Calculated properties

According to optPBE-vdW, Zn3Al (space group Cmmm) (remark: without LO-TO splitting) has a highest zone-center phonon of 258 cm⁻¹.

According to BLYP, Mg5SSe4 (space group I4/mmm) (-1.5% biaxial strain in the (001) plane) has an energy relative to the unstrained cell of 4.063 meV/atom and a mean in-plane stress, positive in tension of -1.928 GPa.

At the MACE-MPA-0 (machine-learned potential) level, Gd2Co2SiGe5 (space group Amm2) shows a shear modulus (Hill average) of 54.74 GPa, a Young's modulus (Hill average) of 142.0 GPa, a highest zone-centre vibration of the computed cell of 366.6 cm⁻¹, an energy of mixing from GdCoSi3 and GdCoGe3 in the I4mm structure of 13.71 meV/atom, a Poisson's ratio (Hill average) of 0.297 and a longitudinal speed of sound in a polycrystal of 4.943 km/s.

At the PBEsol level, Cu2GeS3 (space group Imm2) (-0.75% uniaxial strain along [010]) shows a volume of 17.9 Å³ per atom.

At the r2SCAN level, CsCl-type CoSi (space group Pm-3m) (-2.25% biaxial strain in the (001) plane) shows a density of states within about 0.2 eV of the Fermi level of 0.438 states/eV per atom, a mean Fermi velocity of 3.226 10⁵ m/s, a spin polarisation near the Fermi level of -54.11 %, a largest spin moment on one atom of 0.831 μB, an energy relative to the unstrained cell of 8.439 meV/atom and a mean in-plane stress, positive in tension of -3.229 GPa.

According to r2SCAN, ScIn2AlN4 (space group P2/m) has a bulk modulus of 209 GPa.

At the HSE06 level, Mn8SeTe7 (space group P3m1) (on the lattice of Zn8SeTe7) shows a magnetic moment of 2.50 μB per atom.

At the optB88-vdW level, Hf2CuAg (space group Cmm2) (remark: doubtful: it includes the strain energy of another functional's geometry) shows an energy of mixing from HfCu and HfAg in the P4/nmm structure of 13.89 meV/atom.

According to PBEsol, SrCa3Ge4 (space group Cm) (+1% uniaxial strain along [100]) (remark: without LO-TO splitting) has a highest zone-center phonon of 214 cm⁻¹.

At the PET-OMat-S (machine-learned potential) level, LiNi2AsP (space group Cmcm) shows a shear modulus (Hill average) of 25.51 GPa, a Young's modulus (Hill average) of 70.45 GPa, a highest zone-centre vibration of the computed cell of 375.3 cm⁻¹, an energy of mixing from LiNi2P2 and LiNi2As2 in the I4/mmm structure of 5.715 meV/atom, a Poisson's ratio (Hill average) of 0.381 and a longitudinal speed of sound in a polycrystal of 4.975 km/s.

At the GW (G0W0 from PBE) level, InGaP2 (space group P3m1) shows a calculated smallest direct gap of 1.268 eV. In the lab, InGaP2 (alloy, F-43m) shows a band gap of 1.9 eV (295 K).

At the r2SCAN level, Ba2PtO4 (space group Pbam) shows a lowest optical phonon at the zone centre (negative if imaginary) of 52.13 cm⁻¹.

According to HISS, LaCo2Si2 (space group I4/mmm) (on the lattice of LaOs2Si2) has a calculated band gap of 0.00 eV.

According to SevenNet-0 (machine-learned potential), Sc2BiO2 (space group I4/mmm) has a volume of 17.9 Å³ per atom.

According to r2SCAN+D3(BJ), Bi3AsS2Se4 (space group Cm) has a formation energy of -0.37 eV per atom.

At the HSE06 level, LaPdSiN (space group P4/nmm) shows a volume of 16.5 Å³ per atom.

At the PBEsol level, Cs2Hg3Pb2S8 (space group P-1) shows a formation energy of -0.41 eV per atom.

At the PET-OMAD-S (machine-learned potential) level, GaNbO4 (space group I-4) shows a shear modulus (Hill average) of 16.37 GPa, a Young's modulus (Hill average) of 46.31 GPa, an elastic constant C11 of 115.9 GPa, an elastic constant C12 of 70.72 GPa, an elastic constant C13 of 83.34 GPa and an elastic constant C33 of 103.5 GPa.

At the HISS level, SiO2 (space group Cc) (+1.6% biaxial strain in the (010) plane) shows a calculated smallest direct gap of 8.403 eV. As measured, unstrained SiO2 (P42/mnm) has an optical gap of 8.75 eV (single crystal, 290 K, optical absorption threshold).

According to PBEsol, Ba2MgCd3Ge4 (space group C222) has a volume of 24.1 Å³ per atom.

According to LDA, LaZnPO (space group R-3m) (-1.5% uniaxial strain along [11-20]) has a calculated band gap of 1.03 eV. Experimentally, unstrained LaZnPO (P4/nmm) has a band gap of 1.5 eV (approximate).

At the r2SCAN level, LaY3 (space group P-6m2) shows a resistivity times mean free path, ρλ (in the basal plane) of 19.29 10⁻¹⁶ Ω m² and a resistivity times mean free path, ρλ (along c) of 12.50 10⁻¹⁶ Ω m².

According to r2SCAN0, Mg2Zn2S3Se (space group Pm) (+1.6% uniaxial strain along [010]) has a calculated band gap of 4.45 eV.

According to r2SCAN+D3(BJ), BiSb3Se6 (space group Cm) has a lowest optical phonon at the zone centre (negative if imaginary) of 43.02 cm⁻¹.

At the PBEsol level, Cs2TeO4 (space group I-42m) (on the lattice of Rb2TeO4) shows a lowest optical phonon at the zone centre (negative if imaginary) of -51.60 cm⁻¹, a mean electronic relative permittivity of 2.361, a long-wavelength refractive index (mean over directions) of 1.536 and a birefringence (extraordinary less ordinary index) of -0.016.

According to r2SCAN+D3(BJ)+SOC, Sc2GeSe (space group R-3m) (+2.25% shear strain between [0001] and [1-100]) has a density of states within about 0.2 eV of the Fermi level of 0.165 states/eV per atom, a mean Fermi velocity of 5.658 10⁵ m/s, an energy relative to the unstrained cell of 2.216 meV/atom and a shear stress of 1.565 GPa.

At the HSE06+D3 level, TeSe2 (space group C2) (-3% uniaxial strain along [010]) (remark: doubtful: the cell may not be fully relaxed) shows a volume of 30.0 Å³ per atom.

At the PBEsol level, LaNiAl4Ge2 (space group R-3m) shows a formation energy of -0.52 eV per atom.

According to HSE06, Zn2TiSnO6 (space group R3) has a formation energy of -2.03 eV per atom.

At the TASK level, RbC2N2Br (space group C2/m) (remark: doubtful) shows a hole mass (harmonic mean over directions) of 2.695 m_e.

According to r2SCAN+rVV10, Mo3IrCuAl3 (space group P3m1) has a volume of 15.5 Å³ per atom.

According to PBEsol, PtCuAl2 (space group Cmme) has a formation energy of -0.63 eV per atom.